compound, symmetry, case, functional, remark, average volume per atom [A^3/atom], experiment
RbNaO8I2, #166, -, SevenNet-l3i5+D3(BJ) (machine-learned potential), -, 17, -
Ni3Ag2Cu, #156, -, EAM (force field), -, 14, -
GaP, -, -2% (001) biaxial strain, r²SCAN+D4, -, 20, unstrained GaP (F-43m): volume 20.24 Å³/atom (diffraction)
InAlO3, #146, -, PBE, -, 12, -
Bi2Te3, #166, -2.25% (0001) biaxial strain, PET-OMAD-S+D3(BJ) (machine-learned potential), -, 31, unstrained Bi2Te3 (R-3m): volume 33.87 Å³/atom (diffraction)
NbSi3C2Ge2, P3m1, -, GFN1-xTB (tight binding), -, 17, -
PtPdSi2, #4, -, PBEsol, doubtful: it relaxed to a cell whose proportions differ from the given one's by over 8%, 15, -
Cd5Sn, #155, +1% (0001) biaxial strain, PET-OMat-S (machine-learned potential), -, 24, -